formula & symmetry & system & functional & result & lab value \\
\hline
BaCu2Se2 & Pnma & +3% biaxial strain in the (001) plane & r2SCAN & longest Ba–neighbour distance in the first coordination sphere 3.729 Å; ε_zz (z normal to the (001) plane) -2.175 % & - \\
Sc6O3N2 & C2/m & - & PBEsol & computed band-gap energy 0.00 eV & - \\
C1 N1 Na1 O1 & R3m, No. 160 & at 8 GPa & HSE06@PBE & computed band-gap energy 6.13 eV & - \\
Mo1 S6 Se2 Sn3 & C2/m, No. 12 & at 1 GPa & PBEsol & mean density of states in a window of roughly ±0.4 eV centred on E_F 0.502 states/eV per atom & - \\
ordered LiAl0.5Ga0.5Te2 & Pc, No. 7 & - & GAM & reciprocal of the direction-averaged inverse hole effective mass 0.416 mₑ & - \\
Ba3 O7 Ti2 & Imm2, No. 44 & -3% biaxial strain in the (010) plane & PET-MAD-S 1.6+D3(BJ) (machine-learned potential) & strain energy 19.62 meV atom⁻¹; mean in-plane stress (negative in compression) -8.492 GPa & - \\
SrHfO3 (strontium hafnate) & P63mc, No. 186 & at 15 GPa & HSEsol & computed minimum vertical band gap 3.853 eV & SrHfO3 (Pnma): band gap 6.1 eV (film, spectroscopic ellipsometry) \\
TaPt2Ni & I4/mmm & - & HISS+SOC & mean density of states in a window of roughly ±0.2 eV centred on E_F 0.288 states/eV per atom; average Fermi velocity 7.173 10⁵ m/s; energy per atom referenced to the Pmmn structure -6.26 meV atom⁻¹ & - \\